1. stannite Cu2ZnSnSe4, -0.8% uniaxial strain along [110]: HSE06 hybrid DFT mean atomic volume 23 A^3/atom [experiment: unstrained Cu2ZnSnSe4 (I-42m): volume 22.93 Å³/atom (diffraction)]
2. PtPdSe4 [P21/c, #14]: optB88-vdW mean atomic volume 23 A^3/atom
3. K2HgSiSe4 [I-42m, #121]: PET-MAD-S 1.6 (machine-learned potential) min. optical phonon freq. at Γ (imag. as negative) 32.00 cm⁻¹
4. Ga3Al2N3As2 [R3m, #160]: PET-OMAD-S (machine-learned potential) bulk elastic modulus 109 GPa